First-principles data

rhombohedral Bi2HgSn in #166; HSE12; calculated E_gap 0.00 eV
RhNiCuZn in F-43m, (110) surface, 6.1 Å film; HSE06; calculated E_gap 0.00 eV
trigonal Cd2SeTe in #156, neutral Cd vacancy defect (next to 1 Se and 3 Te), cell size N_atoms = 36; vdW-DF; calculated largest gap near E_F 0.484 eV; calculated energy gap between occupied and unoccupied states 0.000 eV
Pt3In in P63/mmc, (0001) surface, 11.5 Å film; LDA; near-Fermi-level density of states (DOS, window half-width ≈ 0.2 eV) 0.936 states/eV per atom
hexagonal AlDyZn in #189; PBEsol; net magnetic moment μ 1.61 μB/atom
Hf2Au3 in P4/nmm, (100) surface, 8.8 Å film; LDA; WF 4.30 eV
tetragonal AuBaGeIn2 (100) in #107, slab thickness = 4.7 Å; r2SCAN+SOC; surface energy per unit area 0.69 J m⁻²
trigonal Co2NiPd3 (11-20) in #156, slab thickness = 3.9 Å; PBEsol; surface energy per unit area 2.21 J m⁻²
tetragonal AuCu2Zn (100) in #139, slab thickness = 7.5 Å; PBEsol+D3 (remark: doubtful: the k-mesh, or the interpolation on it, may be too coarse); near-Fermi-level density of states (DOS, window half-width ≈ 0.2 eV) 0.316 states/eV per atom
tetragonal AgAlAu2 in #123, neutral Ag-on-Au antisite, cell size N_atoms = 32; PBEsol; near-Fermi-level density of states (DOS, window half-width ≈ 0.4 eV) 0.288 states/eV per atom
cubic magnesium selenide in #217; r2SCAN; B_0 37 GPa [experiment: MgSe (Fm-3m): bulk modulus 62.8 GPa (powder, energy-dispersive X-ray diffraction under pressure)]
hexagonal RbS4TlY2 in #187; LDA; CBM effective mass 0.77 m0
monoclinic Mo3S3SeTe2 in #8, ultrathin sheet, 1 monolayer; rVV10 (remark: doubtful); CBM depth below vacuum 3.70 eV
trigonal MgSe2TeZn2 in #156, neutral Se vacancy defect (site 2 of 4), 48-atom supercell, referenced to the pure elements; HSE06; energy of formation 3.97 eV
orthorhombic Ge2MoSi2W in #65; optB88-vdW; near-Fermi-level density of states (DOS, window half-width ≈ 0.4 eV) 0.187 states/eV per atom
rhombohedral Ba2BiNbO6 in #146, neutral O vacancy defect (3-fold site), 30-atom supercell, referenced to the pure elements; optB88-vdW (remark: doubtful: it includes the strain energy of another functional's geometry); energy of formation 4.03 eV